Simulation summary

Al1 As1 Zr4(101) (P4/mcc), t_film = 8.4 Å / HISS / computed band gap 0.00 eV
TaRhP (Pnma), (001) surface, 14.3 Å film / HSE / computed band gap 0.00 eV [experimental value: bulk TaRhP (C37 (Co2Si type), Pnma): band gap 0 eV (a metal, no gap)]
Ge1 Sn1 Te1 (P2₁/m) / DFT-LDA / computed band gap 0.00 eV
ordered Hg₀.₇₅Zn₀.₂₅Se₀.₅Te₀.₅(112̄0) (R3m), t_film = 6.6 Å / HSE / computed band gap 1.62 eV
Hf2CSi (P63/mmc), (11-20) surface, 4.9 Å film / HSE / computed band gap 0.00 eV
Be3 Mn4 O12 Se1 Si3 (P4̄3n) / LAK (remark: not the ground state) / computed band gap 2.92 eV
Br5 I1 Mg2 Mn1 (Cm) / DD-RSH-CAM / computed band gap 5.89 eV
Fe1 Ga1 Ir2 Pd1 Ti2 Zn1 (I2₁2₁2₁) / GGA-PBEsol / computed band gap 0.00 eV
C4 Ti2 V1 W1 (R3m) / HSE12s / computed band gap 0.00 eV
Ga1 Ni4 Sb1 Zr2(101̄0) (P3̄m1), t_film = 7.1 Å / HSE / computed band gap 0.00 eV
KRbPt2F12 (R-3m) / GGA-PBEsol / computed band gap 0.00 eV
Al1 Mn1 Ni1 Ru1(110) (F4̄3m), t_film = 4.1 Å / HSE / computed band gap 0.00 eV
Al1 Cs2 F2 H3 (Amm2) / rSCAN / computed band gap 3.30 eV
Ga1 Hf2 Mn3(101̄0) (P6₃/mmc), t_film = 8.5 Å / PBEsol+DMFT / computed band gap 0.00 eV
Al6 La2 Pt1 Si4(101̄1) (R3̄m), t_film = 3.6 Å / HSE / computed band gap 0.00 eV
Cu1 Ir2 O6 (P4₂/mnm) / PBEsol+DMFT / computed band gap 0.00 eV
Pb3 S1 Te3 Zn1 (Amm2) / HSEsol / computed band gap 1.11 eV
Ge1 Hf1(001) (Fm3̄m), t_film = 5.4 Å / HSE / computed band gap 0.00 eV [experimental value: bulk Ge1 Hf1 (Pnma): band gap 0 eV (metallic, no gap)]
Zn3Sn2SiO9 (C2) / GGA-PBEsol / computed band gap 0.82 eV
Mo1 N4 Nb2 Zr1(112̄0) (P3m1), t_film = 4.5 Å / DFT-LDA / computed band gap 0.00 eV
Ca4 In5 Y1(110) (P4/mmm), t_film = 10.7 Å / HISS / computed band gap 0.00 eV
Mg2V3O8 (C2/m) / HSE / computed band gap 1.97 eV
Ag4 Sc5 Zn1(101) (P4/mmm), t_film = 6.6 Å / r2SCAN+D3(BJ)-ATM / computed band gap 0.00 eV
Cu3 Pt5 (R3̄m) / BEEF-vdW / computed band gap 0.00 eV
Be1 Br3 Tl1(001) (C2/m), t_film = 5.4 Å / DFT-LDA / computed band gap 3.54 eV
Ag1 Ru5 Sc6(001) (Immm), t_film = 13.5 Å / GGA-PBEsol / computed band gap 0.00 eV
In4 Pt2 Rh1 (C2/m) / HSE / computed band gap 0.00 eV
Bi3 Ga2 In1 (P2/m) / r2SCAN-L / computed band gap 0.00 eV
Ag2CdBr4 (Fmm2) / HSE / computed band gap 3.10 eV
La2Ni2O5 (P42/m), (110) surface, 9.3 Å film / HISS+SOC / computed band gap 2.78 eV
Ca5 Mg1(112̄0) (P6̄m2), t_film = 3.8 Å / HSE / computed band gap 0.00 eV
rock-salt yttrium monoantimonide / HISS / computed band gap 0.00 eV